First-principles data

Calculations on NbSe2 (P6_3/mmc) with r2SCAN+rVV10 (remark: doubtful: it includes the strain energy of another functional's geometry) yield a formation energy of -0.98 eV atom⁻¹. Calculations on Cu2S3Sn (Imm2) with DFT (LDA) yield a frequency of the lowest Γ-point optical mode (negative values denote imaginary frequencies) of 71.71 cm⁻¹. With DFT-HSE06, we obtain for IrMo (Cmmm) a frequency of the lowest Γ-point optical mode (negative values denote imaginary frequencies) of -143.8 cm⁻¹. With DFT-PBEsol, we obtain for CuLa2Si (Amm2) a bulk elastic modulus of 54 GPa. Calculations on Ge2TaV2W (P4mm) with DFT-PBEsol (remark: without LO-TO splitting) yield a highest optical phonon frequency at Γ of 327 cm⁻¹. With PET-OMat-S (machine-learned potential), we obtain for GeTaY (P4/nmm) an elastic stiffness coefficient c44 of 55.08 GPa and a Poisson's ratio (Voigt–Reuss–Hill average) of 0.356. Calculations on CuAuSn (I4/mmm) with DFT-r2SCAN (remark: without LO-TO splitting) yield a highest optical phonon frequency at Γ of 173 cm⁻¹. With DFT-r2SCAN, we obtain for Cd2SeTe2Zn (C222) (remark: without LO-TO splitting) a highest optical phonon frequency at Γ of 188 cm⁻¹. Calculations on Bi4GeTe7 (P-3m1) (-2.4% uniaxial deformation along [11-20], cell otherwise fixed) with DFT-HSE06 yield a calculated band gap E_g of 0.86 eV. Experiment gives unstrained Bi4GeTe7 (P-3m1) a band gap of 0.21 eV (powder, temperature dependence of resistivity in the intrinsic region). Calculations on SrPb4Se2S3 (Immm) with MACE-MPA-0 (machine-learned potential) yield a Γ-point frequency of the computational cell's topmost phonon branch of 247.9 cm⁻¹ and a mixing energy relative to SrPb4Se5 and SrPb4S5 in the Immm structure of 11.96 meV/atom. With DFT-PBEsol, we obtain for Hf2RhZn (P4/mmm) a calculated band gap E_g of 0.00 eV. With DFT-r2SCAN, we obtain for AlAs4NSb4 (I-4) a DOS near E_F (about ±0.2 eV) of 0.069 states/eV per atom. With DFT-r2SCAN, we obtain for TaTiW6 (Amm2) an average volume per atom of 16.1 A^3/atom. With MS0, we obtain for BrCl4IK2Th (Cm) a formation energy of -2.07 eV atom⁻¹. Calculations on CdIn2LaZn (I4mm) with DFT-PBEsol yield an average volume per atom of 23.5 A^3/atom. Calculations on HfIn3Sc2 (P4/mmm) with vdW-DF3-opt1 yield an average volume per atom of 21.3 A^3/atom. Calculations on AsGe3NbTa (Cm) with AM05 (remark: doubtful: it includes the strain energy of another functional's geometry) yield a formation energy of -0.17 eV atom⁻¹. Calculations on N3NbTi2 (I4/mmm) with DFT-PBEsol (remark: without LO-TO splitting) yield a highest optical phonon frequency at Γ of 615 cm⁻¹. With DFT-r2SCAN, we obtain for Cs2VMnF6 (Fm-3m) an average volume per atom of 15.8 A^3/atom. Calculations on O2SW (Cmmm) with DFT-HSE06 yield a DOS near E_F (about ±0.4 eV) of 0.198 states/eV per atom. Calculations on Ti3HfAl8 (P3m1) with DFT-HSE06 yield a calculated band gap E_g of 0.00 eV. With SevenNet-0 (machine-learned potential), we obtain for K2Ag2ThS4 (C2/m) (-1.6% uniaxial strain along [100]) an average volume per atom of 25.6 A^3/atom. Calculations on Mo2Nb2Ta (I4/mmm) with vdW-DF-cx yield a DOS near E_F (about ±0.2 eV) of 0.783 states/eV per atom. Calculations on Ru5Si4Ta (P4/mmm) with DFT-PBEsol yield a frequency of the lowest Γ-point optical mode (negative values denote imaginary frequencies) of 40.94 cm⁻¹. With MACE-MPA-0 (machine-learned potential), we obtain for ordered Rb0.5Na0.5HI2 (I222) a bulk elastic modulus of 8 GPa. Calculations on BiNbO6Pb2 (C2/m) with DFT-r2SCAN yield an average electron effective mass of 0.47 m_e. With rSCAN, we obtain for Ba3Ga2O6 (I4/mmm) (in the unit cell of Ba3In2O6) a calculated smallest valence-to-conduction band gap at the same k-point of 1.372 eV. With DFT-PBEsol, we obtain for In2S2Te (I4_1md) a static dielectric constant of 9.0. Calculations on AlCdInSe3Te (P1) with vdW-DF3-opt2 yield an average volume per atom of 28.6 A^3/atom. With r2SCAN+SOC, we obtain for Hf2LiGa (Fm-3m) (on the lattice of Hf2CuGa) a DOS near E_F (about ±0.2 eV) of 0.473 states/eV per atom and an average band velocity magnitude at E_F of 3.480 10⁵ m/s. With DFT-PBEsol, we obtain for ordered Ba0.5Sr0.5ZnSn (P-3m1) a DOS near E_F (about ±0.2 eV) of 0.255 states/eV per atom, an isotropic shear modulus μ (Hill approximation) of 28.76 GPa, an aggregate Young's modulus Y (VRH) of 69.86 GPa, an elastic stiffness coefficient c11 of 100.1 GPa, an elastic stiffness coefficient c12 of 22.42 GPa and an elastic stiffness coefficient c13 of 26.67 GPa. With DFT-PBEsol, we obtain for VW2 (I4/mmm) (remark: without LO-TO splitting) a highest optical phonon frequency at Γ of 308 cm⁻¹.